Computed values

CaTe2O5 (P21/c)
functional: r²SCAN0
calculated electronic band gap: 5.86 eV

NaGe3P3 (Pmc21)
functional: hybrid DFT (HSE06)
calculated electronic band gap: 1.86 eV
expt.: optical gap 2.06 eV (at an unstated temperature, by diffuse reflectance)

rhombohedral AgTaO₃ (R3c)
functional: r²SCAN0
calculated electronic band gap: 4.57 eV

PbVO₃Cl (Pnma), on the r2SCAN+rVV10 structure
functional: HISS
calculated electronic band gap: 3.63 eV
expt.: band gap 2.25 eV (powder, diffuse reflectance)

Bi₄GeTe₇ (P-3m1)
functional: hybrid DFT (HSE06)
calculated electronic band gap: 1.23 eV
expt.: band gap 0.21 eV (powder, temperature dependence of resistivity in the intrinsic region)

RbCuZrSe₃ (Cmcm), on the r2SCAN+rVV10 structure
functional: PBEsol-1/2
calculated electronic band gap: 1.67 eV
expt.: band gap 0.95 eV (diffuse reflectance)

Cd2SiO4 (Fddd)
functional: r²SCAN0
calculated electronic band gap: 4.40 eV

ZrSiO4 (I41/amd)
functional: B3LYP
calculated electronic band gap: 6.64 eV
expt.: band gap 7.1 eV (estimate from synchrotron-excited luminescence spectra)